Computed values

beta-magnesium silicide, (311)-oriented surface, 5.7-Å-thick slab by HSE12s -> calculated band-gap energy 0.00 eV [experimental value: bulk Mg2Si (Fm-3m): band gap 0.77 eV (extrapolated to 0 K)]
ordered W0.5Mo0.5Si (No. 99) by r2SCAN+SOC -> mean density of states in a window of roughly ±0.4 eV centred on EF 0.302 states/eV per atom